Calculated properties

Hg$_2$Zn$_5$S$_7$ in #119 / PET-MAD-S 1.6+D3(BJ) (machine-learned potential) / V/N 20.9 Å³ per atom
BaSrZr2O6 in Pmma, Pmma order with 67% unlike pairs / LDA (remark: doubtful: it includes the strain energy of another functional's geometry) / E$_f$ -3.66 eV per atom
ordered Mg$_{0.25}$Hg$_{0.75}$Se in #7 / SCAN (remark: doubtful: it includes the strain energy of another functional's geometry) / E$_f$ -0.49 eV per atom
Zr$_2$TiAg$_3$ in #123 / PBEsol / B$_0$ 116 GPa
BaAg$_2$SiTe$_3$Se in #35 / MACE-MPA-0+D3(BJ) (machine-learned potential) / V/N 29.3 Å³ per atom
Ni$_8$As$_2$P in #12, -1.6% biaxial strain in the (001) plane / MACE-MPA-0 (machine-learned potential) / V/N 11.5 Å³ per atom
Sr$_2$Pd$_2$Al in #43, +2% biaxial strain in the (001) plane / PET-OMat-S (machine-learned potential) / V/N 25.7 Å³ per atom; vs measured: unstrained Sr2Pd2Al (Fdd2): volume = 24.52 Å³/atom (293 K, diffraction)
Sc$_2$GeAt$_2$ in #166, -1% biaxial strain in the (0001) plane / r2SCAN+D3(BJ) / a 4.011 angstrom / c 31.52 angstrom / ρ$_{calc}$ 6.607 g cm⁻³ / nearest-neighbor distance averaged over all atoms 2.864 angstrom / minimum distance from Ge to its nearest neighbors 2.726 angstrom / maximum distance from Ge to its first-shell neighbors 2.726 angstrom
TaMoC$_2$ in #187 / PBEsol / V/N 10.7 Å³ per atom
TaTiSe4 in P2/m / rev-vdW-DF2 / E$_f$ -0.98 eV per atom
RuW$_3$Ni$_2$Ag$_2$Al$_8$ in #69 / r2SCAN / ρ$_{calc}$ 8.698 g cm⁻³ / nearest-neighbor distance averaged over all atoms 2.558 angstrom / a 6.644 angstrom / lattice parameter b 11.63 angstrom / c 11.88 angstrom / mean bond length between the Ag site and its 14 nearest neighbours 2.863 angstrom
Sc5RuAg4 in P4/mmm / PBEsol / second-order elastic constant C$_{33}$ 132.6 GPa / second-order elastic constant C$_{44}$ 48.27 GPa / VRH Poisson's ratio 0.326 / polycrystalline P-wave velocity 4.803 km/s / v$_t$ (polycrystal) 2.441 km/s / elastic Debye temperature θ$_D$ 307.6 K